## ZnAg2SiO4 (#7)
HSE06 results
theoretical Eg^dir: 2.35 eV
theoretical band gap with SOC: 2.19 eV

## Mg2Y (#63)
r²SCAN results
cell volume per atom: 26 Å³ per atom
observed: Mg2Y (P63/mmc): volume = 25.47 Å³/atom (diffraction)

## YAgScGaO5 (P31m)
r²SCAN results
mass per unit volume: 5.49 g cm⁻³
energy above the lowest-energy combination of other phases: 45 meV atom⁻¹
cohesive energy: 5.88 eV atom⁻¹

## Nd5CSe4 (#12), (151) facet
r²SCAN results
E_surf: 0.6 J m-2

## Sc7Bi8AcSr16O48 (#2)
HSE06 results
formation energy per atom: -2.4 eV atom⁻¹

## ScSnS2Br (Pnma)
HSE06 results
theoretical band gap: 2.5 eV

## FeMn4BaGeAs2 (#123)
r²SCAN results
cell volume per atom: 19 Å³ per atom

## Ca2LiICl4 (#2)
r2SCAN+rVV10 results
cell volume per atom: 30 Å³ per atom

## SnBe4CaO7 (#186)
r2SCAN+rVV10 results
K0: 200 GPa

## Sr2Ta2O7 (Cmc21)
HSE06 results
theoretical band gap: 4.5 eV
observed: Sr2Ta2O7 (Cmcm): band gap = 4.5 eV

## Pa2BaP4 (#122), (100) facet
PBEsol results
remark: perhaps lowered by a distortion
E_surf: 1.0 J m-2

## CaIn2S4 (calcium indium sulfide) (#66)
HSE06 results
theoretical band gap: 3.1 eV
observed: CaIn2S4 (Fd-3m): optical gap = 2.03 eV (powder, direct, hydrothermal microspheres, UV-Vis DRS Tauc plot)

## AlLiCs2As2 (#59), (111) facet
r2SCAN+rVV10 results
E_surf: 0.4 J m-2

## TiCu3Te4 (#111)
r2SCAN+rVV10 results
net magnetization: 0.0 Bohr magnetons per atom

## NiCs2Sb2 (#63)
r²SCAN results
Wulff-averaged surface energy: 0.23 J m-2
Wulff area ratio A_{hkl}/A_total for the dominant form: 45 %
ECS flatness: 1.06
elongation of the equilibrium crystal habit: 2.82
equilibrium morphology sphericity: 0.81
formation energy of a 5 nm nanoparticle: -0.387 eV atom⁻¹

## Sr2GaS3 (C2/m)
r2SCAN+rVV10 results
shear modulus G: 25 GPa
Young's modulus: 63 GPa

## TbS3H3 (#176), (10-10) facet
r²SCAN results
E_surf: 0.1 J m-2

## Zr4Co4Si7 (I4/mmm), elements: metals
r²SCAN results
formation energy of the most stable exchange antisite pair: 1.86 eV

## Ir3Ba2O8 (#12)
r²SCAN results
theoretical band gap: 0.3 eV

## CaLuHfO3N (Pnma)
an estimate of Ce³⁺'s light (PBEsol ΔSCF and a learned potential's force constants, scaled to measurement) results
estimated Ce³⁺ 5d→4f emission energy: 2.29 eV

## BeSiP2 (#122), (110) facet
r²SCAN results
E_surf: 1.2 J m-2

## GaMnN2 (#115)
r²SCAN results
mass per unit volume: 5.46 g cm⁻³
energy above the lowest-energy combination of other phases: 184 meV atom⁻¹
cohesive energy: 4.35 eV atom⁻¹
density of states at the Fermi level: 0.21 per eV per atom

## TaThN3 (#31), (010) facet
PBEsol results
valence band maximum below the vacuum level: 4.8 eV

## Co8O9 (#156)
r2SCAN+U results
formation energy per atom: -1.1 eV atom⁻¹